First-principles data

zincblende indium arsenide [#216] | r2SCAN+D3(BJ) (remark: without LO-TO splitting) | highest zone-center phonon 214 cm⁻¹; vs observed: highest zone-centre phonon 218.7 cm⁻¹ (zinc blende, 300 K, micro-Raman backscattering)
MoPt2-type VPt2 [Immm] | DFT-PBEsol | formation energy -0.6 eV per atom; vs observed: formation enthalpy -111.6 kJ/mol (direct synthesis calorimetry at 1473 K)
Ge3Ni2Pd2Si [#6], +3% axial strain along [100] at fixed cross-section | MACE-MPA-0 (machine-learned potential) | energy relative to the unstrained cell 7.296 meV/atom | uniaxial stress, positive in tension 5.104 GPa
Ga2BAs3 [P3m1], at 1.5 GPa | hybrid DFT (HSE06) | calculated smallest direct gap 0.845 eV
Hg3Mg5 [#193] | PET-MAD-S 1.6 (machine-learned potential) | volume 21 Å³ per atom; vs observed: volume 21.90 Å³/atom (diffraction)
magnesium metagermanate (MgGeO3) [#155] | BLYP (remark: doubtful: it includes the strain energy of another functional's geometry) | formation energy -2.1 eV per atom; vs observed: MgGeO3 (phase not stated): formation enthalpy -1208.3 kJ/mol (298 K)
Hg7SSeTe5 [#8], biaxial ε_∥ = +1.5%, (001) plane | PET-OMAD-S (machine-learned potential) | energy relative to the unstrained cell 3.137 meV/atom | mean in-plane stress, positive in tension 1.019 GPa
Hf3NbN4 [C2/m] | DFT-PBEsol | shortest distance from N to its first shell of neighbours 2.196 Å | longest distance from N to its first shell of neighbours 2.287 Å